* Ag5CuSn6 (P-3m1): vdW-DF-cx calculated band gap 0.00 eV
* Mg4Zn3O7 (R3m): rigid-ion Morse (force field) lowest optical phonon at the zone centre (negative if imaginary) 76.76 cm⁻¹
* SrTiO3 (P4mm): PBE0 calculated smallest direct gap 4.468 eV; vs experimental value: SrTiO3 (perovskite, Pm-3m): smallest direct gap 3.75 eV (ellipsometry)
* D022 VAl3: DFT (PBE) volume 14.7 Å³/atom